DFT results

SevenNet-0+D3(BJ) (machine-learned potential) gives 3R-WS2 a volume of 17 Å³/atom. As measured, WS2 (R3m) has a volume of 17.74 Å³/atom (diffraction). PBE predicts that tungsten molybdenum silicide (WMoSi4) in C2/m, #12 has a volume of 14 Å³/atom. r2SCAN predicts that willemite-II Si3N4 in I-43d has a volume of 10 Å³/atom. In experiments on Si3N4 (P63/m), the volume is 10.39 Å³/atom (150 K, diffraction). SevenNet-0 (machine-learned potential) gives silver copper sulfide (AgCuS) in Cmcm, #63 a volume of 19 Å³/atom. Experiment gives AgCuS (Cmcm) a volume of 18.00 Å³/atom (diffraction). r2SCAN gives the Ru-Pt-Al compound RuPt2Al3 in P2/m, #10 a volume of 14 Å³/atom. PET-OMat-S (machine-learned potential) predicts that InGaSe3 in R3c has a volume of 25 Å³/atom. PBE gives Mg3B2S6 in Pnnm a volume of 19 Å³/atom. MACE-MPA-0 (machine-learned potential) gives BaCaTiNbO6 in P4mm, #99 a volume of 13 Å³/atom. SevenNet-l3i5 (machine-learned potential) predicts that tungsten molybdenum silicide (W2MoSi6) in C222, #21 has a volume of 14 Å³/atom. MACE-MPA-0 (machine-learned potential) predicts that Zr2Pt2Si3Ge in Pm, #6 has a volume of 17 Å³/atom. r2SCAN predicts that rock-salt SnTe in Fm-3m, #225 has a volume of 32 Å³/atom. In experiments on SnTe (Fm-3m), the volume is 31.55 Å³/atom (diffraction). MACE-MPA-0 (machine-learned potential) predicts that In3AlSb3P in Pmm2, #25 has a volume of 31 Å³/atom. PBE gives cadmium mercury selenide (CdHg3Se4) in P-43m, #215 a volume of 31 Å³/atom. PET-OMat-S (machine-learned potential) predicts that Li2Ag2Sn2Sb3As in Fmm2, #42 has a volume of 27 Å³/atom. PET-OMAD-S+D3(BJ) (machine-learned potential) gives HfZrBr2Cl6 in P1, #1 a volume of 27 Å³/atom. EAM (force field) predicts that the Ni-Al compound NiAl3 in R-3m, #166 has a volume of 14 Å³/atom. SevenNet-l3i5+D3(BJ) (machine-learned potential) predicts that BiSb3Se4Te2 in Pm, #6 has a volume of 28 Å³/atom. PBE predicts that Cs3TlPb4Br12 in Pm has a volume of 39 Å³/atom. PBEsol predicts that yttrium aluminum nitride (YAl3N4) in Pmmm, #47 has a volume of 10 Å³/atom. LDA predicts that vacancy-ordered double perovskite Cs2SnCl6 has a volume of 28 Å³/atom. In the lab, it shows a volume of 30.97 Å³/atom (diffraction). CHGNet 0.3.0+D3(BJ) (machine-learned potential) predicts that β-Ge3N4 in P63/m, #176 has a volume of 12 Å³/atom. r2SCAN predicts that wolframite InTaO4 in P2/c, #13 has a volume of 12 Å³/atom. As measured, InTaO4 (P2/c) has a volume of 11.98 Å³/atom (diffraction). PET-OMAD-S (machine-learned potential) gives In2GaAs2Sb in P3m1, #156 a volume of 28 Å³/atom. PBEsol predicts that CdHgTe2 in R3m has a volume of 34 Å³/atom.